Calculated properties

With PBE, we obtain for Ga<sub>4</sub>PAs<sub>2</sub>Sb [Cm] a lattice constant a of 13.61 Å, a lattice constant b of 4.106 Å, a lattice constant c of 7.114 Å, a density of 4.934 g/cm³, a mean distance to the nearest neighbour of 2.459 Å and a β of the conventional cell of 100.0 °.

Calculations on a bismuth dopant on a tin site (Bi<sub>Sn</sub>) in ZrSnSe<sub>3</sub>Te [P3m1] (1 in 4) with PBE+D3(BJ) yield a lattice constant a of 3.852 Å, a lattice constant c of 12.36 Å, a mean distance from the doped site to its 6 nearest neighbours of 2.856 Å and a change in volume per atom of 1.529 %.

Calculations on RbH2CdOI3 [Cc] with PBEsol yield a lattice constant a of 10.89 Å, a lattice constant b of 10.25 Å, a lattice constant c of 8.556 Å, a density of 4.150 g/cm³, a mean distance to the nearest neighbour of 2.099 Å and a β of the conventional cell of 90.40 °. In the lab, it shows a density of 3.9 g/cm³ (single crystal, measured density).

With r²SCAN, we obtain for a bismuth dopant on a cadmium site (Bi<sub>Cd</sub>) in Y<sub>2</sub>CdS<sub>4</sub> [I4<sub>1</sub>/amd] (1 in 4) a lattice constant a of 8.019 Å, a lattice constant c of 11.29 Å, a mean distance from the doped site to its 4 nearest neighbours of 2.697 Å and a change in volume per atom of 1.987 %.

Calculations on ordered Hf<sub>0.75</sub>Zr<sub>0.25</sub>O<sub>2</sub> [Pmm2] with PBE yield a lattice constant a of 3.608 Å, a lattice constant b of 7.214 Å and a lattice constant c of 5.251 Å.

With PBE+D3(BJ), we obtain for a tungsten dopant on a niobium site (W<sub>Nb</sub>) in SbNbS<sub>4</sub> [P-6m2] (1 in 4) a lattice constant a of 3.397 Å, a lattice constant c of 12.07 Å, a mean distance from the doped site to its 6 nearest neighbours of 2.444 Å and a change in volume per atom of -0.247 %.

Calculations on matlockite-type BaHCl with PBE yield a lattice constant a of 4.426 Å, a lattice constant c of 7.297 Å, a density of 4.037 g/cm³, a mean distance to the nearest neighbour of 2.874 Å and a mean distance from H to its 4 nearest neighbours of 2.679 Å. Experiment gives it a = 4.399, c = 7.188 Å (PbFCl type) and a density of 4.15 g/cm³ (PbFCl type).

Calculations on NaSrIn<sub>3</sub>P<sub>4</sub> [P-43m] with PBE yield a lattice constant a of 6.345 Å.

Calculations on ordered NiGe<sub>0.5</sub>Si<sub>0.5</sub> [P2<sub>1</sub>] with PBE yield a lattice constant a of 4.652 Å, a lattice constant b of 4.552 Å, a lattice constant c of 4.704 Å, a density of 7.275 g/cm³, a mean distance to the nearest neighbour of 2.376 Å and a β of the conventional cell of 91.98 °.

Calculations on TaMoN<sub>2</sub> [P-3m1] with PBE yield a lattice constant a of 2.895 Å and a lattice constant c of 5.789 Å.

Calculations on M'-type YTaO<sub>4</sub> with PBEsol yield a lattice constant a of 5.100 Å, a lattice constant b of 5.412 Å, a lattice constant c of 5.281 Å, a density of 7.660 g/cm³, a mean distance to the nearest neighbour of 1.977 Å and a β of the conventional cell of 96.72 °. When it is measured, a = 5.109, c = 5.296 Å (powder, synchrotron X-ray diffraction, on the paper's own axes). When YTaO4 (M' monoclinic, P2/c) is measured, the density is 7.55 g/cm³ (lightly doped phosphor).

With r²SCAN, we obtain for face-centered cubic Ac a lattice constant a of 5.694 Å.